DFT results

Compound	Symmetry	System	Theory	Remark	Result	experiment
ScAlTe₃	#25	m/n superlattice, m = 2, n = 2	DFT (PBEsol)	-	ΔEf -0.58 eV atom⁻¹	-
BaAgSb	#194	-	DFT (r2SCAN)	-	mass per unit volume 6.385 g/cm^3; mean NN distance 3.087 Å; cell parameter a 4.861 Å; cell parameter along the c axis 9.327 Å; mean Ag–neighbor distance (3 nearest neighbors) 2.807 Å	a = 4.837, c = 9.177 Å (diffraction)
SrCuSi₂	#63	-	hybrid DFT (HSE06)	-	density of states within about 0.4 eV of the Fermi energy 0.251 states/eV per atom	-
Be₄CoAl	#216	-	DFT (LDA)	doubtful: it includes the strain energy of another functional's geometry	ΔEf -0.38 eV atom⁻¹	-
LiAuS	#63	-	DFT (r2SCAN)	-	hole eff. mass (directional harmonic avg.) 0.488 m_e	-
Ru₂CuAl₂	#107	-	DFT (r2SCAN)	-	cell parameter a 2.965 Å; cell parameter along the c axis 14.86 Å; mass per unit volume 8.126 g/cm^3; mean NN distance 2.555 Å; mean Ru–neighbor distance (8 nearest neighbors) 2.578 Å	-
MgPb₂SnSe₄	#12	-	hybrid DFT (HSE06)	-	mean Se–neighbor distance (6 nearest neighbors) 2.991 Å	-
tetragonal SiS2	I-42d	-	G0W0+BSE	-	RI at 589 nm (incl. excitons) 2.357	-
Gd₂VAsO₈	#51	m/n superlattice, m = 2, n = 2	PBEsol+U	-	maximum local spin moment 6.849 μB	-
Al2SbAs	P-421m	2 + 2 superlattice	DFT (PBEsol)	doubtful	static k value 12.3	-
Lu₃AlO	#221	-	vdW-DF-C09	-	density of states within about 0.4 eV of the Fermi energy 0.606 states/eV per atom	-
ordered In₀.₅Ga₀.₅Se	-	atomically thin sheet, bilayer, parallel stacking, Se over Ga	rev-vdW-DF2	-	adhesion energy between the two layers 0.243 J/m^2	-
YLuGe₂	#57	m/n superlattice, m = 2, n = 2	DFT (PBEsol)	-	ΔEf -0.92 eV atom⁻¹	-
VMoGe₄	#67	m/n superlattice, m = 2, n = 2	DFT (r2SCAN)	-	density of states within about 0.4 eV of the Fermi energy 0.353 states/eV per atom	-
ordered Cs₀.₅Rb₀.₅ZnSb₀.₅P₀.₅	#164	m/n superlattice, m = 2, n = 2	DFT (PBEsol)	-	ΔEf -0.33 eV atom⁻¹	-
Ca4Mg3Cd	Im-3m	-	PET-OMat-S (machine-learned potential)	-	Hill shear modulus 13.63 GPa; VRH Young's modulus 34.59 GPa; C11 33.38 GPa; C12 20.77 GPa; C44 22.69 GPa; highest zone-center phonon frequency of the computed cell 201.0 cm⁻¹	-